Simulation summary

Task: estimate the r2SCAN result for Pb₃ZrTi₂O₉ (P4/mmm, tetragonal).
Answer: average volume per atom 13.0 Å³/atom

Task: estimate the PBE result for ordered Sn₀.₅Ge₀.₅Pb₃ (P4̄2m, tetragonal).
Answer: average volume per atom 40.3 Å³/atom

Task: estimate the MACE-MPA-0 (machine-learned potential) result for TiNb₂Mo₅ (Cm, monoclinic) ((001) plane strained biaxially by -2.4%).
Answer: average volume per atom 16.0 Å³/atom

Task: estimate the PBEsol result for HgBe₃S₄ (Pm, monoclinic) (under 4.5 GPa pressure).
Answer: average volume per atom 15.8 Å³/atom

Q: What does MEAM (force field) give for MnFeNi₂ (Pmmm, orthorhombic) (under uniaxial strain of -1.2% in the [001] direction)?
A: The average volume per atom is 11.5 Å³/atom.

Task: estimate the PBE result for ordered Cd₀.₂Hg₀.₈Te (I4̄m2, tetragonal) ((100) plane strained biaxially by +0.75%).
Answer: average volume per atom 37.1 Å³/atom

Task: estimate the PET-OMat-S (machine-learned potential) result for Co₄B₃ (C2/c, monoclinic).
Answer: average volume per atom 8.3 Å³/atom

Task: estimate the PBE result for La₂ScTiO₆ (P4/mmm, tetragonal).
Answer: average volume per atom 13.0 Å³/atom

In the lab, unstrained NaNbO3 (Pbcm) shows a volume of 11.88 Å³/atom (diffraction).
Q: What does PBE give for NaNbO₃ (Amm2, orthorhombic) (under uniaxial strain of -1% in the [010] direction)?
A: The average volume per atom is 12.7 Å³/atom.

Task: estimate the GFN1-xTB (tight binding) result for AuCu₅Br₆ (P3m1, trigonal).
Answer: average volume per atom 25.5 Å³/atom

Q: What does PBE give for SmMn₂C₂ (Fddd, orthorhombic)?
A: The average volume per atom is 11.9 Å³/atom.

Task: estimate the WC result for ordered Mg₀.₅Cd₀.₅In₂O₄ (F4̄3m, cubic).
Answer: average volume per atom 13.3 Å³/atom